Calculated properties

When Ca18CrS19 (P-1) is calculated with r2SCAN, the calculated energy gap is 0.79 eV.
When FeMnSr2O6 (P4/mmm) is calculated with r2SCAN, the calculated energy gap is 0.00 eV.
We ran HSE06+D3 on BiBr2Cl (C2/m) and found that its calculated energy gap is 3.58 eV.
When RbVO8I2 (P-1) is calculated with DD-r²SCANH with spin-orbit coupling, the calculated energy gap is 5.50 eV.
When Sc2CdSe4 (Fd-3m) is calculated with HSE06+D3, the calculated energy gap is 1.31 eV.
We ran r²SCAN+rVV10 on Tl2Si2O5 (P321) and found that its calculated energy gap is 3.10 eV.
We ran HSE06 on Mg3PN (Pnma) and found that its calculated energy gap is 2.37 eV.
We ran HSE06 on Na4V2O7 (C2/c) and found that its calculated energy gap is 5.23 eV.
When ZrPbLi2F8 (I-4) is calculated with DD-RSH-CAM with spin-orbit coupling, the calculated energy gap is 8.95 eV.
When MoTiN2 (R-3m) is calculated with r²SCAN+rVV10, the calculated energy gap is 0.00 eV.
When Sc2Na3O4F (R-3m) is calculated with DD-r²SCANH, the calculated energy gap is 7.71 eV.
As measured, BN (R3m) has an optical gap of 5.95 eV (3-layer polytype, 8 K, micro-photoluminescence). When r-BN (R3m) is calculated with DD-r²SCANH, the calculated energy gap is 6.59 eV.
When ZnHgGeS4 (I-4) is calculated with r²SCAN+rVV10, the calculated energy gap is 1.83 eV.
When AlAcO3 (Pm-3m) is calculated with HSE06, the calculated energy gap is 5.59 eV.
When Sn2CuRh3 (P-3m1) is calculated with r2SCAN, the calculated energy gap is 0.00 eV.
When BiLi2K4Sb (Amm2) is calculated with HSE06+D3, the calculated energy gap is 1.35 eV.
When LuNaO2 (R-3m) is calculated with HSE06, the calculated energy gap is 5.59 eV.
We ran TASK on monoclinic ScOF (P21/c) and found that its calculated energy gap is 5.75 eV.
We ran HSE06 on ZnBeBa4P4 (I222) and found that its calculated energy gap is 1.16 eV.
We ran r²SCAN+rVV10 on YLaTe3 (Pnma) and found that its calculated energy gap is 0.39 eV.
When Sc8NaK7Cl16F16 (Fmm2) is calculated with HSE06, the calculated energy gap is 6.00 eV.
Measurements on Cu2BaS2 (phase not stated) find a band gap of 2.3 eV. We ran r2SCAN on Cu2BaS2 (C2/m) and found that its calculated energy gap is 0.94 eV.
When lithium aluminate (P63mc) is calculated with HSE06, the calculated energy gap is 8.35 eV.
We ran r²SCAN+D4 on Ga2ZnBr4 (Fddd) and found that its calculated energy gap is 3.04 eV.